Simulation summary

formula; symmetry; theory; atomic volume [Å³/atom]; experiment
Ni3La; R-3m; DFT (PBEsol); 14.6; volume 15.56 Å³/atom (diffraction)
ordered In0.4Al0.6N; R3m; PET-MAD-S 1.6+D3(BJ) (machine-learned potential); 12.3; -